Calculated properties

Formula, Space group, System, Functional, Remark, Result, experimental value
ordered TiTe0.25S0.75, P-6m2, "tungsten incorporated on the titanium sublattice (3-fold site), 25% W-doped", r2SCAN, -, a-axis lattice constant 3.329 Å; c-axis length 13.43 Å; average distance from the impurity site to the 3 nearest atoms 2.452 Å; relative change in volume per atom -1.449 %, -
LiMnS2, R-3m, -, PBE, not the ground state, a-axis lattice constant 3.529 Å; c-axis length 18.09 Å; calculated density 3.217 g cm⁻³; average nearest-neighbor distance 2.497 Å; shortest interatomic distance d_min 2.456 Å, -
InScYN3, Imm2, "titanium incorporated on the indium sublattice, 1 out of 9", r2SCAN, -, a-axis lattice constant 3.306 Å; cell length b 4.713 Å; c-axis length 9.856 Å; average distance from the impurity site to the 6 nearest atoms 2.233 Å; relative change in volume per atom -0.921 %, -
Co2FeSi, Fm-3m, "Al substituting for Si, 1 in 8", PBE, -, a-axis lattice constant 5.631 Å; average distance from the impurity site to the 8 nearest atoms 2.478 Å; relative change in volume per atom 0.593 %, -
Cd3ZnSe4, Cm, -, PBEsol, -, "a-axis lattice constant 15.64 Å; cell length b 4.214 Å; c-axis length 7.320 Å; calculated density 5.588 g cm⁻³; average nearest-neighbor distance 2.540 Å; ∠(a, c) of the conventional cell 117.7 degrees", -
Al4In3P4As3, Cm, -, PBE, -, a-axis lattice constant 7.079 Å; cell length b 4.086 Å; c-axis length 23.59 Å, -
sodium bismuth sulfide, Fdd2, -, PBEsol, -, a-axis lattice constant 7.948 Å; cell length b 11.62 Å; c-axis length 7.951 Å; calculated density 5.356 g cm⁻³; average nearest-neighbor distance 2.756 Å; shortest interatomic distance d_min 2.738 Å, -
molybdenum, -, -, PBE, -, a-axis lattice constant 3.161 Å; calculated density 10.09 g cm⁻³; average nearest-neighbor distance 2.737 Å; average nearest-neighbor distance around Mo (CN = 8) 2.737 Å, "a = 3.14 Å, density = 10220 kg/m³ (>99% pure)"
InAlHgTe4, C2, -, PBEsol, -, a-axis lattice constant 8.660 Å; cell length b 12.21 Å; c-axis length 6.125 Å; calculated density 6.182 g cm⁻³; average nearest-neighbor distance 2.688 Å; average nearest-neighbor distance around Al (CN = 4) 2.636 Å, -
AgCu3Mg2, R-3m, "gold incorporated on the copper sublattice, 16.7% Au-doped", LDA, -, a-axis lattice constant 5.008 Å; c-axis length 12.82 Å; average distance from the impurity site to the 6 nearest atoms 2.583 Å; relative change in volume per atom 4.176 %, -
PtCo2Fe3, P4/mmm, -, PBEsol, -, a-axis lattice constant 3.768 Å; c-axis length 9.970 Å, -
Al2GaIn2Sb5, Cm, "germanium incorporated on the aluminum sublattice (site 1 of 2), 1 out of 6", PBE, -, a-axis lattice constant 7.870 Å; cell length b 4.543 Å; c-axis length 18.58 Å; average distance from the impurity site to the 4 nearest atoms 2.782 Å; relative change in volume per atom 0.658 %, -
MgSc2Ga2, P4/mbm, "Al substituting for Mg, 1 in 6", PBEsol, -, a-axis lattice constant 7.120 Å; c-axis length 3.785 Å; average distance from the impurity site to the 4 nearest atoms 2.830 Å; relative change in volume per atom -1.069 %, -
hawleyite (cadmium sulphide), -, -, PBE, -, a-axis lattice constant 5.936 Å; calculated density 4.588 g cm⁻³; average nearest-neighbor distance 2.570 Å; shortest interatomic distance d_min 2.570 Å, "a = 5.832 Å (X-ray diffraction), density = 4.82 g/cm³ (cubic)"
scandium tantalate, Cmc2_1, -, r2SCAN, -, a-axis lattice constant 3.734 Å; cell length b 15.64 Å; c-axis length 5.219 Å; calculated density 6.317 g cm⁻³; average nearest-neighbor distance 1.957 Å; average nearest-neighbor distance around Sc (CN = 7) 2.260 Å, -
ordered PdGe0.5Si0.5, Pmn2_1, -, PBEsol, -, a-axis lattice constant 3.475 Å; cell length b 5.688 Å; c-axis length 6.155 Å; calculated density 8.559 g cm⁻³; average nearest-neighbor distance 2.462 Å; average nearest-neighbor distance around Pd (CN = 10) 2.691 Å, -
epsilon-FeSi-type nickel monosilicide, -, "platinum incorporated on the nickel sublattice, 1 out of 16", r2SCAN, -, a-axis lattice constant 4.494 Å; average distance from the impurity site to the 7 nearest atoms 2.500 Å; relative change in volume per atom 2.013 %, -
Co3Ti3GeSi2, P-6, "antimony incorporated on the silicon sublattice (next to 3 Co and 6 Ti), 1 out of 6", PBEsol, -, a-axis lattice constant 6.086 Å; c-axis length 3.684 Å; average distance from the impurity site to the 9 nearest atoms 2.628 Å; relative change in volume per atom 2.730 %, -
La2Mn3Ir3Ge4, P2/m, -, PBEsol, -, "a-axis lattice constant 5.464 Å; cell length b 7.674 Å; c-axis length 5.492 Å; ∠(a, c) of the conventional cell 118.8 degrees", -
orthorhombic magnesium germanium nitride, -, -, PBEsol, -, a-axis lattice constant 5.502 Å; cell length b 6.625 Å; c-axis length 5.177 Å, "a = 5.502, b = 6.625, c = 5.184 Å (293 K, powder XRD, on the paper's own axes)"
AlBN2, P-6m2, -, rVV10, -, a-axis lattice constant 2.887 Å; c-axis length 6.540 Å; calculated density 2.315 g cm⁻³; average nearest-neighbor distance 1.667 Å; average nearest-neighbor distance around N (CN = 3) 1.667 Å, -
omeiite (OsAs2), Pnnm, "manganese incorporated on the osmium sublattice, +0.5% biaxial strain in the (010) plane, 1/8 doping", PBEsol, -, a-axis lattice constant 5.455 Å; cell length b 6.165 Å; c-axis length 3.025 Å; average distance from the impurity site to the 6 nearest atoms 2.425 Å; relative change in volume per atom -0.270 %, -
AlInNSb, R3m, "tellurium incorporated on the antimony sublattice, 1 out of 7", PBE, -, a-axis lattice constant 3.963 Å; c-axis length 19.80 Å; average distance from the impurity site to the 4 nearest atoms 2.747 Å; relative change in volume per atom 0.755 %, -
Sn2SiGeO8, Immm, -, r2SCAN, -, a-axis lattice constant 6.002 Å; cell length b 6.351 Å; c-axis length 6.479 Å, -